Computed values

crystal, space group, functional, remark, calculated bandgap energy [eV], measured
Ti16MnC8As7, #187, GGA-PBEsol, -, 0.0, -
V3SeCl7, #156, HSE, -, 2.1, -
LaY3Mn4Si4, #99, r²SCAN, -, 0.0, -
stannite Cu2HgSnSe4, #121, HSE, -, 0.3, "band gap = 0.17 eV (stannite, 300 K, direct)"
Sb3AsTe6, #160, HSE, -, 0.4, -
Ba8Sr8Ca8Mo7SeO48, #216, HSE, -, 3.5, -
Mn3Co4Si, #229, r²SCAN, -, 0.0, -
Rb3PdNb4(PO4)8, P1, HSE, -, 2.4, -
BiCuSe, #62, r²SCAN+rVV10, -, 0.0, -
Al2Ge2O7, #15, HSE, -, 5.6, -
Ti2TaO6, #162, r²SCAN, -, 0.2, -
HoMnO3, Pnma, HSE, 4f levels left out, 2.6, "HoMnO3 (P63cm): optical gap = 1.35 eV (powder, absorption edge)"
TiMnAs2, #164, r²SCAN, -, 0.0, -
CsCd(NO3)Cl2, P63/mmc, HSE, -, 5.2, -
AgCuInGaTe4, I-4, HSE06 with spin-orbit coupling, -, 0.9, -
tetragonal PbO, -, G0W0 with spin-orbit coupling, -, 2.2, "band gap = 1.9 eV (tetragonal, indirect)"
SrCr2O7, #137, HSE, -, 3.9, -
Y2SnSe, #63, HSE, -, 0.0, -
CoCdIn2, #136, r²SCAN+rVV10, -, 0.0, -
LiBiMgO4, #74, G0W0 with spin-orbit coupling, -, 2.8, -
MgZn2As2, #164, HSE06+D3, -, 0.8, -
Cr5Ga, #164, r²SCAN, -, 0.0, -
clinoenstatite-type MgGeO3, -, HSE, -, 4.6, "MgGeO3 (Pbca): optical gap = 5.68 eV (polycrystal, 295 K, diffuse reflectance)"
Sr3Ga2O6, R3c, r²SCAN, -, 3.7, -